Computed values

CaGa (space group Cmcm), on the lattice of CaSi
functional: BLYP
density of states within about 0.2 eV of the Fermi level: 0.773 states/eV per atom
mean Fermi velocity: 3.503 10⁵ m/s

CNTi2 (space group P4/mmm), SL with (m, n) = (1, 1)
functional: DFT (r2SCAN)
theoretical band gap: 0.00 eV

gold (space group Fm-3m)
functional: DFT (LDA)
density of states within about 0.2 eV of the Fermi level: 0.280 states/eV per atom
mean Fermi velocity: 13.46 10⁵ m/s

C15 HfW2 (space group Fd-3m)
functional: PET-OMAD-S (machine-learned potential)
remark: without LO-TO splitting
top optical phonon: 272 cm-1

cubic sodium sulphide, (001) biaxial strain, ε = +1%
functional: r2SCAN+D4
volume: 22.9 Å³/atom
observed: unstrained Na2S (Fm-3m): volume = 23.39 Å³/atom (diffraction)

C2Hf2NTa (space group P-3m1)
functional: WC
theoretical band gap: 0.00 eV

AuGaLa (space group P6_3/mmc)
functional: DFT-PBEsol
volume: 22.8 Å³/atom

cristobalite-type boron phosphate (space group I-4)
functional: DFT (LDA)
energy of formation: -2.61 eV/atom